First-principles data

According to HSE06@PBE, SnHfSr$_2$O$_6$ (P4/m, no. 83) has a calculated bandgap energy of 5.39 eV.
At the HSE03 level, Ga$_2$NI (P-6m2, no. 187) shows a calculated bandgap energy of 0.00 eV.
At the r²SCAN level, Mg2Cd4BeSe7 (R3m) shows a calculated bandgap energy of 1.59 eV.
At the DFT-LDA level, InGa2Al2P5 (Imm2) (-1.2% biaxial strain in the (010) plane) shows a calculated bandgap energy of 1.19 eV.
According to HSE06@PBE, InK$_3$Cl$_6$ (Fm-3m, no. 225) has a calculated bandgap energy of 5.11 eV.
At the HSE06@PBE level, InTe (R3m, no. 160) shows a calculated bandgap energy of 0.67 eV. Experimentally, InTe (I4/mcm) has a band gap of 0.22 eV (polycrystal, optical absorption).
At the GW (G₀W₀@PBE) level, HfPtS4 (P2/m) (+1.5% biaxial strain in the (100) plane, other dimensions held) shows a calculated bandgap energy of 1.36 eV.
At the HSE06@PBE level, BaSiO$_3$ (Amm2, no. 38) shows a calculated bandgap energy of 4.96 eV.
At the RPBE level, ilmenite CdSnO3 (R-3) (on the lattice of CaSnO3) shows a calculated bandgap energy of 1.15 eV. Experiment gives unstrained CdSnO3 (ilmenite, R-3) a band gap of 3.07 eV.
At the GGA-PBE level, Hf2ZrTiO8 (Pm) (+3% biaxial strain in the (010) plane) shows a calculated bandgap energy of 2.91 eV.
According to HSE, Sc2GeSb2Se7 (P-3m1) (-1.5% biaxial strain in the (0001) plane) has a calculated bandgap energy of 0.69 eV.
According to GGA-PBE, LiAsF$_6$ (R-3, no. 148) has a calculated bandgap energy of 5.01 eV.
At the DFT-LDA level, a sheet of In3Al2GaSe6 shows a calculated bandgap energy of 1.49 eV.
At the rev-vdW-DF2 level, Hf$_3$S$_4$Se$_2$ (P-3m1, no. 164) (+2% (0001) biaxial strain, out-of-plane dimension fixed) shows a calculated bandgap energy of 0.42 eV.
According to GGA-PBE, CoMnLa$_2$Si$_2$ (P-4m2, no. 115) (+2% (001) biaxial strain, out-of-plane dimension fixed) has a calculated bandgap energy of 0.00 eV.
According to DFT-LDA, AlIn$_2$N$_3$ (Immm, no. 71) (lattice fixed to that of Sc$_2$AlN$_3$) has a calculated bandgap energy of 1.53 eV.
According to HSE06@PBE, Al$_2$GaInO$_6$ (R3, no. 146) (under uniaxial strain of -0.8% in the [0001] direction) has a calculated bandgap energy of 4.65 eV.
At the GGA-PBEsol level, PtAu3Sn4 (P2/m) shows a calculated bandgap energy of 0.00 eV.
At the GGA-PBEsol level, NbTiN$_2$ (P4/mmm, no. 123) (under uniaxial strain of -0.5% in the [110] direction) shows a calculated bandgap energy of 0.00 eV.
According to GGA-PBEsol, In2GaTlSb4 (Pm) has a calculated bandgap energy of 0.00 eV.
At the GFN1-xTB (tight binding) level, Zr$_3$HfSe$_8$ (P-3m1, no. 164) (+1% biaxial strain parallel to (0001)) (remark: doubtful: it relaxed to a cell whose proportions differ from the given one's by over 8%) shows a calculated bandgap energy of 0.02 eV.
According to GGA-PBEsol, LaTaO4 (I-4m2) (+1% uniaxial strain along [110], other dimensions held) has a calculated bandgap energy of 2.27 eV.
At the HSE level, GaCuSSe (P3m1, no. 156) shows a calculated bandgap energy of 0.00 eV. Experiment gives GaCuSSe (I-42d) a band gap of 2.08 eV (experimental value quoted from Samanta).
At the HSE level, BAl$_3$N$_4$ (P3m1, no. 156) shows a calculated bandgap energy of 5.52 eV.